- α-PbO2-type O₂Sn in Pbcn, (001) surface, slab thickness = 7.9 Å: r²SCAN ionization energy 7.60 eV; vs experiment: O2Sn (rutile, P42/mnm): ionisation energy 8.5 eV
- BiS₃Sb₃Te₃ in Cm, 2D slab, 1 layer thick: rev-vdW-DF2 (remark: doubtful) ionization energy 5.53 eV
- AsIn₃P₂ in P3m1, (11-20) surface, slab thickness = 8.3 Å: PBE+D3 ionization energy 5.09 eV
- BrGe₂P, 2D slab, biaxially strained in-plane by +2%: PW91 ionization energy 5.53 eV
- 1T-SnSe2 in P-3m1, sheet, 2 layers: r²SCAN ionization energy 6.26 eV
- GeN₄SiSn in P2₁/m, (010) surface, slab thickness = 4.7 Å: HSE03 ionization energy 6.31 eV
- InAl2As3 in Imm2, (010) surface, 12.4 Å film: GGA-PBE ionization energy 5.13 eV
- GeSe₂ in Fdd2, (010) surface, slab thickness = 21.6 Å: GGA-PBEsol ionization energy 5.86 eV
- ordered Sn₀.₅Ge₀.₂₅Si₀.₂₅ in R3m, (11-20) surface, 8.5 Å layer with hydrogen surface passivation: r²SCAN ionization energy 4.65 eV
- ordered Cd₀.₂Zn₀.₈Se in R3m, (11-20) surface, slab thickness = 6.2 Å: GGA-PBE ionization energy 5.69 eV
- MgTe in P6422, (10-10) surface, 14.2 Å film: GGA-PBE ionization energy 5.69 eV
- GaS in P-6m2, 2D slab, number of layers: 2: r²SCAN+D3(BJ) ionization energy 6.24 eV; vs experiment: GaS (P63/mmc): ionisation energy 6.5 eV (ultraviolet photoemission in ultrahigh vacuum)
- SnBiSbTe4, sheet: GGA-PBEsol (remark: doubtful) ionization energy 4.56 eV
- Cl₂Zn in I-42d, (110) surface, slab thickness = 8.3 Å: AM05 ionization energy 7.53 eV
- AsIMg₂ in R3m, (11-20) surface, slab thickness = 6.6 Å: HSE06@PBE ionization energy 5.36 eV
- AlGaInP₃ in P3m1, (11-20) surface, slab thickness = 5.9 Å: DFT-LDA ionization energy 5.66 eV
- 1T-HfS2 in P-3m1, sheet, 4 layers: DFT-LDA ionization energy 6.34 eV
- WSeTe in P63mc, sheet, 1 layer: HSE03 (remark: doubtful: the step to a band edge, which was taken from another method's bands, may not hold here) ionization energy 4.84 eV
- CsCrS2 in R-3m, (11-20) surface, 5.5 Å film: HSE (remark: doubtful: the run may have ended in a false, metastable or unconverged electronic or spin state) ionization energy 3.67 eV
- ordered CdSe₀.₂Te₀.₈ in R3m, (010) surface, slab thickness = 9.3 Å: GGA-PBE ionization energy 5.39 eV
- GeN₄Si₂ in P2₁/m, (010) surface, slab thickness = 7.4 Å: revPBE ionization energy 5.46 eV
- ordered InSe₀.₅S₀.₅ in R3m, 2D slab, number of layers: 4: GGA-PBE (remark: doubtful) ionization energy 5.91 eV
- ZrO2 in P42/nmc, (100) surface, 7.2 Å film: DFT-LDA ionization energy 6.20 eV
- chalcopyrite CuInSe₂, (110) surface, slab thickness = 8.3 Å: GGA-PBE ionization energy 5.02 eV; vs experiment: CuInSe2 (I-42d): ionisation energy 5.65 eV (single crystal, (011) face, photoelectron spectroscopy)